TiPt6Sn (space group R-3m), (0001) facet | RPBE | E_ads(H) from RPBE -0.32 eV | CO adsorption energy (RPBE) -1.23 eV | DFT-RPBE adsorption energy of atomic hydrogen minus that of CO 0.91 eV
BaSm2O4 (space group Pnma) | DFT-HSE06 (remark: 4f levels left out) | calculated electronic band gap 4.64 eV
Y2Cu2O5 (space group Pna21) | r²SCAN+U+rVV10 | G 53 GPa | Young's modulus (Y) 141 GPa
WSi2P4 (space group R3m), elements: metals | DFT-r2SCAN | formation energy of the most stable exchange antisite pair 5.88 eV
Y3ZrO6 (space group R-3) | DFT-r2SCAN | volume per atom 14.5 Å^3/atom
Ir3Te6S2 (space group R-3) | DFT-HSE06 | calculated electronic band gap 0.00 eV
Sn(CN2)2 (space group Pbcn) | DFT-r2SCAN | crystallographic density Dx 3.16 g/cm³ | E_coh per atom 5.23 eV atom⁻¹
Eu2Mo3O12 (space group Pba2) | r²SCAN+U | crystallographic density Dx 4.41 g/cm³ | energy relative to competing phases 11 meV atom⁻¹
CaZrN2 (space group C2/c) | DFT-r2SCAN | formation energy from the elements -1.73 eV atom⁻¹
Pd5Tl2Ge (space group Pbam) | DFT-r2SCAN | formation energy from the elements -0.29 eV atom⁻¹
Rb3Zr2I7 (space group C2/c) | r²SCAN+rVV10 | area-weighted mean surface energy from the Wulff construction 0.18 J m⁻² | area fraction of the dominant facet family in the Wulff shape 52 % | equilibrium crystal shape (ECS) flatness 2.47 | Wulff shape elongation 1.05 | sphericity (Wulff construction) 0.78 | formation energy at a particle size of 5 nm -1.274 eV atom⁻¹
Ni29Al5P5 (space group P4mm) | DFT-r2SCAN (remark: the magnetic order is undecided) | largest site-resolved magnetic moment 0.97 μ_B | μ_0M_s 0.11 T | unsigned degree of spin polarisation at EF 35 % | lowest energy among non-FM spin configurations, referenced to FM 0.0 meV per magnetic atom
Zn4O(AsO4)2 (space group P21/c) | DFT-HSE06 | calculated smallest direct band-gap energy Eg,dir 3.80 eV | calculated E_gap with SO coupling 3.80 eV
CsTh2Te3 (space group P4/mmm), (001) surface | DFT-r2SCAN | E_surf 0.27 J m⁻²
pyrochlore Mn2In2O7 | r²SCAN+U | bulk elastic modulus 219 GPa [experiment: bulk modulus = 240 GPa (powder, high-pressure X-ray diffraction)]
TlSrBiTeO6 (space group F-43m) | r²SCAN+rVV10 | formation energy from the elements -1.62 eV atom⁻¹
BeAl2SiO6 (space group Pmna) | DFT-r2SCAN | volume per atom 8.5 Å^3/atom
Pd2GaSi (space group P21), (20-1) surface | DFT-r2SCAN | E_surf 0.94 J m⁻²
Rh3S8 (space group R-3), (10-11) surface | DFT-r2SCAN | non-dissociative CH4 adsorption energy with the r2SCAN functional -0.10 eV
Cd2Zn4(NH2)3F9 (space group Pmn21) | derived from HSE06, and from the study of self-trapping (r²SCAN, with the carrier's self-interaction removed), with any spin-orbit correction | calculated bandgap with any SOC correction, minus the depth of the hole polaron level 2.11 eV
ErNiAl4Ge2 (space group R-3m), (10-14) facet, slab: large | RPBE (remark: relaxed again to a volume 9% larger than its try's) | E_ads(Cl) from RPBE -1.42 eV | OH adsorption energy (RPBE) -0.93 eV | DFT-RPBE adsorption energy of atomic chlorine minus that of OH -0.50 eV
Ta5Cr2C5 (space group I4/mmm) | DFT-r2SCAN | volume per atom 11.5 Å^3/atom
ZrSb3 (space group P21/m) | r²SCAN+D3 | formation energy from the elements -0.43 eV atom⁻¹
BaTm2O4 (space group Cmcm) | DFT-r2SCAN | formation energy from the elements -3.63 eV atom⁻¹